Calculated properties

* Al₂SeS (P3m1, No. 156), biaxially strained by +3% in the (0001) plane: r²SCAN+D3(BJ) volume 24.2 Å³ per atom
* TaAlBa₂O₆ (P4/mmm, No. 123): DFT-PBE volume 13.2 Å³ per atom
* NbTa₃C₄ (Cmmm, No. 65): BLYP volume 11.6 Å³ per atom
* NiI₂ (C2/m, No. 12), uniaxially strained by -1.6% along [100]: rVV10 volume 29.4 Å³ per atom
* AgSbF2Br2 (P4mm), +1% biaxial strain in the (001) plane: PBE+D3(BJ) volume 21.3 Å³ per atom
* Si₂GeO₆ (C2, No. 5): PET-MAD-S 1.6 (machine-learned potential) volume 13.0 Å³ per atom
* TiGe₂O₆ (C222, No. 21), at a pressure of 7.5 GPa: DFT-PBEsol volume 16.2 Å³ per atom
* Ag, at a pressure of 6 GPa: WC volume 16.1 Å³ per atom [experiment: Ag (Fm-3m) at ambient pressure: volume = 16.87 Å³/atom (diffraction)]
* MnNiO2 (P2/m): rigid-ion Morse (force field) volume 10.0 Å³ per atom
* HgCd₄Se₅ (R3m, No. 160): DFT-PBEsol volume 28.4 Å³ per atom
* CuAu-ordered Ga2PAs (P-4m2), -0.5% biaxial strain in the (001) plane: DFT-PBE volume 22.1 Å³ per atom
* Sn5C4Ge (R3m): DFT (LDA) volume 17.1 Å³ per atom